Formula & Space group & Case & Theory & Calculated lowest direct band-gap energy E_dir [eV] & expt. \\
\hline
cubic scandium nitride & - & - & HSE06 & 2.013 & smallest direct gap 2.1 eV (rock-salt) \\
InAlN2 & P3m1 & +3.6% shear strain between [1-100] and [0001] & HSE06@PBE & 1.223 & Al0.5In0.5N (alloy, wurtzite, P63mc): optical gap 2.56 eV (film, sputtered on sapphire, degenerate n-type 10^20-10^21 cm-3, Burstein-Moss shifted) \\
SnHf2SiO8 & I-4m2 & +3% biaxial strain in the (001) plane & LDA & 3.452 & - \\
AlN (aluminum nitride) & P6_3/mmc & - & PBE0@PBE & 4.525 & AlN (F-43m): smallest direct gap 5.93 eV (film, spectroscopic ellipsometry) \\
ZnMgO2 & R-3m & +4.5% uniaxial strain along [0001] & GW (G₀W₀@PBEsol) & 4.160 & ZnMgO2 (alloy, P63mc): band gap 4.5 eV (film) \\
BiZrBaNaO6 & P4/nmm & -1.5% uniaxial strain along [110] & SCAN & 2.006 & - \\
Lu2O3 & Ia-3 & - & PBE0 & 6.128 & band gap 5.8 eV (cubic) \\
SnGe2SiO8 & Cmmm & - & PBEsol & 1.759 & - \\
HfZrGe2O8 & I-4m2 & - & WC & 4.231 & - \\
B2O3 (boron oxide) & R-3c & +2% biaxial strain in the (0001) plane & PBE0@PBE & 7.419 & - \\
matlockite-type SrFCl & P4/nmm & +2.4% biaxial strain in the (001) plane & HSE06@PBE & 7.424 & - \\
cubic silver tantalate & - & - & GW (G₀W₀@PBE) & 3.523 & - \\
GeSiO4 & C2 & - & HSE06@PBE & 5.916 & - \\
ZrGeO4 & I-4m2 & +3% biaxial strain in the (110) plane, other dimensions held & LDA & 2.943 & - \\
MoW3S8 & Imm2 & +2.25% biaxial strain in the (010) plane & LDA & 1.361 & Mo0.25W0.75S2 (alloy, P63/mmc): band gap 2.27 eV (1 layer, 300 K, scanning tunnelling spectroscopy) \\
berlinite aluminum phosphate & P3_221 & - & HSE06@PBE & 7.573 & - \\
Rb2GeSe3 & C2/m & -2.4% uniaxial strain along [001] & PBE & 1.624 & - \\
Mg2SSe & P3m1 & - & HSE06@PBE & 3.671 & - \\
Ga5InP6 & Cm & +2.4% shear strain between [100] and [001] & HSE06@PBE & 1.803 & - \\
cubic potassium aluminate & - & - & HSE06@PBE & 4.512 & - \\
PbSnO2 & - & sheet, +1% biaxial strain in its plane & WC & 2.492 & - \\
beta-sodium disulfide & P6_3/mmc & +3% biaxial strain in the (0001) plane & GW (G₀W₀@PBEsol) & 2.950 & - \\
Li2TaNbO6 & R-3 & +2% biaxial strain in the (0001) plane, other dimensions held & HSE06@PBE & 4.742 & - \\
BiSbTe3 & Pmc2_1 & +1.6% biaxial strain in the (001) plane, other dimensions held & HSE06@PBE & 0.777 & - \\
AlB3N4 & C2/m & - & LDA & 2.994 & - \\
paraelectric LiNbO3 & R-3c & +1% uniaxial strain along [1-100] & PBEsol & 2.621 & unstrained LiNbO3 (R3c): smallest direct gap 3.8 eV (single crystal, optical absorption) \\
anatase titanium dioxide & - & -1.5% biaxial strain in the (001) plane & GW (G₀W₀@PBEsol) & 4.194 & unstrained TiO2 (anatase, I41/amd): smallest direct gap 3.5 eV \\
rutile-type manganese(II) fluoride & - & - & LDA+U & 3.293 & band gap 9.0 eV (rutile) \\
CdAl2S4 (cadmium thioaluminate) & I-4 & at 4 GPa & HSE06@PBE & 4.211 & CdAl2S4 (I-4) at ambient pressure: band gap 3.82 eV (single crystal, 295 K, transmittance and reflectance) \\
LiBiO3 & R-3c & at 5 GPa & revTPSS & 0.909 & LiBiO3 (Pccn) at ambient pressure: band gap 1.63 eV \\
C & Fd-3m & +3% biaxial strain in the (110) plane, other dimensions held & PBEsol+D3(BJ) & 4.845 & unstrained C (diamond, Fd-3m): smallest direct gap 7.12 eV (onset of direct absorption, natural diamond, optical absorption) \\
VScPb2O6 & Amm2 & on the lattice of Pb2ScNbO6 & HSEsol & 3.409 & - \\